{"formula": "MoLa2O6", "sg": "I41/acd", "case": "(102) facet", "xc": "r2SCAN", "surface energy per unit area [J/m²]": 0.80}
{"formula": "CsFeF6", "sg": "R-3", "xc": "r2SCAN+U", "modulus of rigidity (G) [GPa]": 6, "Young's modulus [GPa]": 16}
{"formula": "ZnCd2Se2S", "sg": "Cmc21", "xc": "a thermal average over PBEsol's bands (fitted to HSE06's)", "m*_cond (electrons, HSE06 bands) [m₀]": 0.151}
{"formula": "GaFe2", "sg": "Cmmm", "xc": "r2SCAN", "ρ [g/cm³]": 8.02, "decomposition energy ΔE_d (compound minus competing phases) [meV/atom]": 23, "cohesion energy [eV per atom]": 4.16, "total DOS at the Fermi energy [per eV per atom]": 0.44}
{"formula": "NbTa7Lu8Ra16O48", "sg": "Fm-3m", "xc": "PBE0", "enthalpy of formation [eV per atom]": -3.22}
{"formula": "HfTaCo", "sg": "Fmmm", "xc": "a learned potential, quasi-harmonic to first order, on a structure that the potential relaxed and DFT didn't", "average linear thermal expansion coefficient at 300 K (machine-learning potential) [×10⁻⁶ K⁻¹]": 8.1, "MLIP-predicted mode-averaged Gruneisen parameter at T = 300 K": 1.71, "thermal pressure coefficient at 300 K from a machine-learning potential [MPa/K]": 4.12, "MLIP-predicted coefficient of thermal expansion α_a at 300 K [×10⁻⁶ K⁻¹]": 1.8, "coefficient of thermal expansion in the b direction at 300 K calculated with a machine learning interatomic potential [×10⁻⁶ K⁻¹]": 25.8, "thermal expansion coefficient along the c axis at 300 K from a machine-learned potential [×10⁻⁶ K⁻¹]": -3.3}
{"formula": "pyrite-type GeO2", "xc": "HSE06", "calculated energy band gap [eV]": 3.06, "lab value": "GeO2 (rutile, P42/mnm): band gap 4.6 eV (single crystal, spectroscopic ellipsometry)"}
{"formula": "Ba3N2", "sg": "R-3c", "xc": "r2SCAN+rVV10", "enthalpy of formation [eV per atom]": -0.57, "lab value": "Ba3N2 (phase not stated): formation enthalpy -376 kJ/mol (single crystal)"}